Crystal	Symmetry	System	Functional	Remark	Result	observed
BaTi4O9	Pmmn, #59	point defect Mn_Ti, at (0.25, 0.63, 0.25), Wyckoff 4e, for the growth condition that minimizes the defect's E_f	r2SCAN with HSE06 band edges	further charges may be stable	E_form at the VBM (q = +1) -0.59 eV; E_form at the VBM (q = 0) 0.32 eV	-
Ba5Bi2O2	P4/mmm, #123	-	r2SCAN with spin–orbit coupling	The undoped crystal's own electrons and holes change the coefficient by 10 μV/K or more up to 10¹⁸ per cm³ at 300 K, up to 10¹⁹ at 600 K and up to 10¹⁹ at 900 K, and the second set's often at heavier doping and lower temperature too. Those values hang on the gap, and on giving electrons and holes the same relaxation time. r2SCAN usually makes a gap too narrow. HSE06 gives these bands a gap of 0.16 eV	σa/τ (undoped, 600 K) 1.0 ×10¹⁸ per Ω m s	-
PbTe(111) [Fm-3m]/MoSe2(0001) [P63/mmc] heterointerface	-	-	r2SCAN+rVV10 with HSE06 band edges	this method missed its lab check	CBO (film relative to the substrate) -0.35 eV	-
ZrRh2IrB	P4/mmm, #123	-	r2SCAN	-	EFG asymmetry parameter η at the Rh site 0.49	-
CaAg2SiSe4	I222, #23	point defect F_Se	HSE06	-	charge-state transition level (+1/-1) referenced to the VBM 0.41 eV; charge-state transition level (+1/-1) under the CBM 0.39 eV	-
YP3O9	C2221	at 300 K	r2SCAN	-	frequency below which phonons contribute 50% of κL 70 cm^-1; frequency below which phonons contribute 90% of κL 270 cm^-1	-
Sc6PS2	C2/m, #12	-	r2SCAN	-	P-site Vzz 0.69 ×10²¹ V/m²; EFG asymmetry parameter η at the P site 0.97; S-site Vzz 0.97 ×10²¹ V/m²; EFG asymmetry parameter η at the S site 0.68; S quadrupolar coupling constant CQ (absolute value) 1.62 MHz; highest nuclear quadrupole resonance frequency of sulfur 0.872 MHz	-
ordered Cs0.5Li0.5F	C2/c, #15	p-type conduction	r2SCAN with spin–orbit coupling	The holes are so heavy that they may hop rather than move in bands, which the calculation assumes	maximum PF/τ at 900 K 13 ×10¹⁰ W/(m K² s)	-
Yb3PbO	Pm-3m, #221	-	HSE06 with spin–orbit coupling	-	intrinsic thermopower at 300 K with a scattering rate proportional to the density of states -48 μV K⁻¹; intrinsic thermopower at 600 K with a scattering rate proportional to the density of states -20 μV K⁻¹; intrinsic thermopower at 900 K with a scattering rate proportional to the density of states -16 μV K⁻¹	-
Ca2IrIn3	P63/mmc, #194	-	r2SCAN	-	Ir quadrupolar coupling constant CQ (absolute value) 77.7 MHz; highest nuclear quadrupole resonance frequency of iridium 38.8 MHz	-
C4H4Li2O6	Cc, #9	300 K	r2SCAN+rVV10	-	frequency at which the normalised accumulated lattice thermal conductivity for 100 nm crystallites reaches 50% 70 cm^-1	-
Fe2OsCl8	P-1	-	r2SCAN+U+rVV10	-	per-atom electron population of the occupied Fe(3d) states 6.2; occupied Fe 3d band center relative to the valence band maximum -3.71 eV; per-atom electron population of the occupied Os(5d) states 6.1; occupied Os 5d band center relative to the valence band maximum -3.32 eV; per-atom electron population of the occupied Cl(3p) states 5.4; occupied Cl 3p band center relative to the valence band maximum -3.22 eV	-
Hf5Rh6Au	Immm, #71	-	r2SCAN	-	Au-site Vzz -6.24 ×10²¹ V/m²; EFG asymmetry parameter η at the Au site 0.08; Au quadrupolar coupling constant CQ (absolute value) 82.5 MHz; highest nuclear quadrupole resonance frequency of gold 41.3 MHz	-
Pd3Au2Zn2	R-3m, #166	gold-197 Mössbauer spectra	r2SCAN	-	quadrupolar splitting for Au -0.82 mm/s; Au-site Vzz -7.77 ×10²¹ V/m²; EFG asymmetry parameter η at the Au site 0.01	-
CrVSe3	P21/m, #11	-	r2SCAN with spin–orbit coupling	-	magnetic anisotropy constant K 0.32 MJ/m³; E_MAE 0.10 meV per magnetic atom	-
Ti2FeRh2CuAl2	P-4m2, #115	-	r2SCAN	-	paramagnetic Curie temperature θp 151 K	-
Ca3Co2Ga9	Immm, #71	-	r2SCAN	-	average volume of calcium atoms by Bader partitioning 13.3 Å3; average volume of cobalt atoms by Bader partitioning 15.6 Å3; average volume of gallium atoms by Bader partitioning 19.7 Å3	-
NiRh	C2, #5	-	r2SCAN with spin–orbit coupling	-	magnetic anisotropy constant K 0.45 MJ/m³; E_MAE 0.035 meV per magnetic atom; μ₀H_K 1.5 T; hardness parameter κ 0.97; theoretical maximum energy product 119 kJ/m³	-
Rb2IrNb3O12	R-3m, #166	iridium-193 Mössbauer spectra	r2SCAN	-	quadrupolar splitting for Ir -2.41 mm/s; Ir-site Vzz -15.7 ×10²¹ V/m²; EFG asymmetry parameter η at the Ir site 0.00	-
BaMg5Si3	Cmcm	-	r2SCAN with spin–orbit coupling	The undoped crystal's own electrons and holes change the coefficient by 10 μV/K or more up to 10¹⁹ per cm³ at 300 K, up to 10²⁰ at 600 K and up to 10²⁰ at 900 K, and the second set's often at heavier doping and lower temperature too. Those values, of which some even have their sign reversed, hang on the overlap, and on giving electrons and holes the same relaxation time. r2SCAN can close a real gap. HSE06 gives these bands a gap of 0.07 eV	intrinsic thermopower at 600 K with a scattering rate proportional to the density of states -9 μV K⁻¹	-
alpha-cristobalite SiO2	P41212	at 300 K	r2SCAN	-	lattice thermal conductivity κL in the a direction 7.9 W/(m K); b-axis lattice thermal conductivity 7.9 W/(m K); κph ∥ c 8.2 W/(m K)	thermal conductivity 6.15 W/(m K) (powder, 295 K), thermal conductivity 6 W/(m K) (α-cristobalite, 298 K, approximate value)
BaSr4In	P4/mmm, #123	-	r2SCAN	-	In quadrupolar coupling constant CQ (absolute value) 116 MHz; highest nuclear quadrupole resonance frequency of indium 19.3 MHz	-
Ni4Ir2Pt3	C2/m	193Ir Mössbauer spectrum	r2SCAN	-	quadrupolar splitting for Ir 0.36 mm/s; Ir-site Vzz 2.16 ×10²¹ V/m²; EFG asymmetry parameter η at the Ir site 0.69	-
Cu2SiS3	Cmc21	neutral Si vacancy, Si-rich	r2SCAN	ends as Cu on Si's site beside a vacancy of Cu	formation energy E_f 2.20 eV	-